Q: What does r²SCAN give for ZnSnPBi (I212121)?
A: The cell volume per atom is 28.0 A^3/atom.

Q: What does GGA-PBE give for ordered Ba0.5Sr0.5HfO3 (Fm-3m)?
A: The ρ is 7.782 g/cm^3 and the average distance from each atom to its closest neighbor is 2.256 Å.

Task: estimate the PBE+U result for AuCrF4 (P21/m).
Answer: highest spin moment of any atom 3.000 Bohr magnetons

Q: What does GGA-PBE give for ordered CoS0.5Se0.5 (P21/m)?
A: The cell volume per atom is 16.5 A^3/atom.

Q: What does MACE-MPA-0 (machine-learned potential) give for CoNi7Si4 (P-3m1) (at 20 GPa)?
A: The cell volume per atom is 10.1 A^3/atom.

Q: What does DFT-LDA give for Tl2SbBr (P-6m2)?
A: The formation enthalpy is -0.31 eV atom⁻¹.

Q: What does DFT-LDA give for ordered NaTa0.5Nb0.5O3 (R3) (remark: doubtful)?
A: The directionally averaged hole effective mass (harmonic mean) is 4.427 m_0.

Q: What does vdW-DF-C09 give for CdBeH2F2 (Cmmm)?
A: The calculated minimum direct band gap is 3.204 eV.

Task: estimate the MACE-MPA-0 (machine-learned potential) result for Co2NiGe6 (P-3m1) (at 12 GPa).
Answer: cell volume per atom 14.2 A^3/atom

Q: What does GFN1-xTB (tight binding) give for Ag2ClBr (P3m1) (remark: without LO-TO splitting)?
A: The highest phonon wavenumber at q = 0 (without LO–TO splitting) is 200 cm⁻¹.

Task: estimate the SevenNet-0 (machine-learned potential) result for Fe2Co3Ni (Cm) (+1.5% biaxial strain in the (100) plane).
Answer: E(ε) − E(0) 2.344 meV per atom and mean in-plane normal stress in the tension-positive convention 2.258 GPa

Q: What does GGA-PBEsol give for LiPO3 (R-3c)?
A: The formation enthalpy is -2.11 eV atom⁻¹.
Measurements on LiPO3 (monoclinic, P2/c) find a formation enthalpy of -1254.8 kJ/mol (298 K).

Q: What does rSCAN give for WMoIrO9 (P4mm) (P = 12 GPa) (remark: doubtful: the average over energy may be far from the value at the Fermi level itself, and can even change the other way)?
A: The mean density of states in a window of roughly ±0.4 eV centred on E_F is 0.227 states/eV per atom.

Q: What does r²SCAN give for a sheet of Hf2Te3S3 (+3% biaxial strain in its plane)?
A: The E(ε) − E(0) is 8.599 meV per atom and the mean in-plane stress (σ_xx + σ_yy)/2 (negative in compression) is 1.639 N/m.

Task: estimate the PET-OMat-S (machine-learned potential) result for trirutile Ta2VO6.
Answer: cell volume per atom 12.0 A^3/atom
Experimentally, it has a volume of 11.05 Å³/atom (diffraction).

Q: What does PET-OMat-S (machine-learned potential) give for NaLaFeTaO6 (F-43m) (remark: without LO-TO splitting)?
A: The highest phonon wavenumber at q = 0 (without LO–TO splitting) is 839 cm⁻¹.

Q: What does GGA-PBE give for Mn2PBr (Cm) ([100] axis strained uniaxially by +2%)?
A: The lattice parameter a is 6.930 Å, the b lattice parameter is 3.600 Å, the cell length c is 6.466 Å, the ρ is 4.561 g/cm^3, the average distance from each atom to its closest neighbor is 2.410 Å and the shortest center-to-vertex distance in the P coordination polyhedron is 2.344 Å.

Q: What does revTPSS give for ZnGeN2 (P-6m2) (remark: doubtful)?
A: The mean density of states in a window of roughly ±0.2 eV centred on E_F is 0.327 states/eV per atom.

Task: estimate the PW91 result for ZrSiH3 (Cmcm).
Answer: mean density of states in a window of roughly ±0.2 eV centred on E_F 0.165 states/eV per atom

Q: What does PW91 give for MgO (Fm-3m) (-1.5% uniaxial strain along [110])?
A: The directionally averaged hole effective mass (harmonic mean) is 0.858 m_0, the E(ε) − E(0) is 2.000 meV per atom and the uniaxial tensile stress (negative in compression) is -4.473 GPa.

Q: What does HSE06@PBE give for alpha-quartz SiO2 ((0001) in-plane biaxial strain of -0.5%)?
A: The calculated E_gap is 7.72 eV.
In the lab, unstrained SiO2 (quartz, P3121) shows a band gap of 9.0 eV (approximate).

Q: What does MACE-MPA-0 (machine-learned potential) give for RbLi4La (P6/mmm) ([0001] axis strained uniaxially by -3%)?
A: The cell volume per atom is 35.9 A^3/atom.

Q: What does GGA-PBEsol give for Al3PAsSb (Imm2)?
A: The min. optical phonon freq. at Γ (imag. as negative) is 68.60 cm⁻¹.

Q: What does GGA-PBE give for ZrMoP (P-62m)?
A: The electronic DOS g(E_F) is 0.433 states/eV per atom.